Computed values

PET-OMat-S (machine-learned potential) gives CdPbSSe (Pmm2, No. 25) (remark: without LO-TO splitting) an ω_max(Γ) of 234 cm-1.

DFT-PBE gives AlB2-type hafnium diboride (P6/mmm, No. 191) (remark: without LO-TO splitting) an ω_max(Γ) of 805 cm-1.

SevenNet-l3i5 (machine-learned potential) predicts that AlGaCo (F-43m, No. 216) (remark: without LO-TO splitting) has an ω_max(Γ) of 259 cm-1.

Measurements on InN (F-43m) find a highest zone-centre phonon of 457 cm⁻¹ (film, Raman scattering). DFT-PBEsol gives rock-salt indium nitride (biaxial ε∥ = -1.5%, (001) plane) (remark: without LO-TO splitting) an ω_max(Γ) of 332 cm-1.

Experiment gives unstrained GaAs (F-43m) a highest zone-centre phonon of 267.5 cm⁻¹ (zone-centre TO phonon). bond-order (force field) gives zinc-blende GaAs (F-43m) (+3% uniaxial strain along [110], other dimensions held) (remark: without LO-TO splitting) an ω_max(Γ) of 295 cm-1.

MACE-MPA-0 (machine-learned potential) predicts that ZnFeCo2 (P4/mmm, No. 123) (remark: without LO-TO splitting) has an ω_max(Γ) of 227 cm-1.

DFT-PBEsol gives SnSi7 (R3, No. 146) (P = 4.5 GPa) (remark: without LO-TO splitting) an ω_max(Γ) of 501 cm-1.

MACE-MPA-0 (machine-learned potential) predicts that CrTiSr2O6 (P4/mmm, No. 123) (remark: without LO-TO splitting) has an ω_max(Γ) of 597 cm-1.

DFT-PBE gives Ga2Sc3N5 (C2/m, No. 12) (remark: without LO-TO splitting) an ω_max(Γ) of 591 cm-1.

REBO (force field) predicts that a sheet of MoS2 (+1.6% uniaxial strain in its plane, at right angles to a shortest lattice vector, other dimensions held) (remark: without LO-TO splitting) has an ω_max(Γ) of 501 cm-1.

When unstrained PtO (P42/mmc) is measured, the highest zone-centre phonon is 657 cm⁻¹ (B1g, highest of Raman-active modes only, Raman scattering). AM05 gives tetragonal platinum(II) oxide (at the lattice parameters of PdO) (remark: without LO-TO splitting) an ω_max(Γ) of 634 cm-1.

DFT-PBEsol gives GaInPSb (Pmm2, No. 25) (remark: without LO-TO splitting) an ω_max(Γ) of 303 cm-1.

In experiments on unstrained YInO3 (P63cm), the highest zone-centre phonon is 611 cm⁻¹ (powder, 295 K, Raman). DFT-PBEsol gives YInO3 (yttrium indium oxide) (R32, No. 155) (at the lattice parameters of YScO3) (remark: without LO-TO splitting) an ω_max(Γ) of 622 cm-1.

PET-OMat-S (machine-learned potential) predicts that ReTa (Cmmm, No. 65) (-0.5% strain applied along the [010] axis) (remark: without LO-TO splitting) has an ω_max(Γ) of 196 cm-1.

DFT-PBEsol predicts that cubic potassium antimonide (at the lattice parameters of K3Bi) (remark: without LO-TO splitting) has an ω_max(Γ) of 109 cm-1.

As measured, Co3S4 (cubic thiospinel, Fd-3m) has a highest zone-centre phonon of 389 cm⁻¹ (film, Raman spectroscopy). DFT (r2SCAN) gives Co3S4 (Fd-3m) (+2.25% biaxial strain in the (001) plane) (remark: without LO-TO splitting) an ω_max(Γ) of 399 cm-1.